First-principles data

Crystal; Symmetry; Case; Method; Average volume per atom [A^3/atom]; experimental value
SiC; P63/mmc; -; PET-MAD-S 1.6 (machine-learned potential); 8.3; SiC (R3m): volume 10.36 Å³/atom (diffraction)
NbSi4C5; Imm2; at 4 GPa; CHGNet 0.3.0 (machine-learned potential); 10.8; -
titanium molybdenum sulfide TiMoS₄; No. 6; -; PBE+D3(BJ); 17.3; -
ThIrAl; P-62m; -; DFT-PBEsol; 20.1; -
NaBaCo2F7; Imma; -; PBE+U; 14.7; -
Ag2CdTl; Pmm2; -3% uniaxial strain along [100]; DFT-PBE; 21.1; -
InGa₃Te₂Se₂; No. 156; -; PBE+D3(BJ); 28.5; -
PbCdSSe; P-6m2; -; rev-vdW-DF2; 33.1; -
CdMg₄S₃Se₂; No. 160; -; DFT-r2SCAN; 24.6; -
SnGeBi₄Se₈; No. 12; -; rVV10; 28.9; -
In2GaAlSb4; Cm; +1.5% biaxial strain in the (001) plane; DFT (LDA); 31.3; -
1T-SnSSe; -; -1.2% biaxial strain in the (0001) plane; SevenNet-0+D3(BJ) (machine-learned potential); 23.0; -
SrCr2O5; C2/m; -; PBE+U; 12.2; -
ordered ZnTe₀.₇₅Se₀.₂₅; No. 221; -; SevenNet-l3i5 (machine-learned potential); 23.0; -
Nb₃AsP₂; No. 8; -; DFT-PBEsol; 16.1; -
hafnium tantalum carbide HfTaC₂; No. 160; -; PET-OMAD-S (machine-learned potential); 14.7; -
PtHg2; P4/mmm; -; DFT-r2SCAN; 22.6; volume 21.33 Å³/atom (diffraction)
MgIn₃ intermetallic; No. 221; -; MACE-MPA-0 (machine-learned potential); 25.1; -
Pd₂Ni₂GeSi₃; No. 6; -1.5% biaxial strain in the (001) plane; MACE-MPA-0 (machine-learned potential); 13.6; -
indium gallium aluminum phosphide InGaAlP₃; No. 156; -; DFT-PBE; 22.6; -
Al₂InGa₃N₃P₃; No. 157; -; DFT-PBEsol; 15.8; -
CsPdIn intermetallic; No. 216; at 1.5 GPa; DFT-PBEsol; 31.1; -
ZrVHg intermetallic; No. 107; -; PET-OMat-S (machine-learned potential); 19.1; -
SrSnBi₂ intermetallic; No. 139; +1.6% uniaxial strain along [110]; DFT-r2SCAN; 31.7; -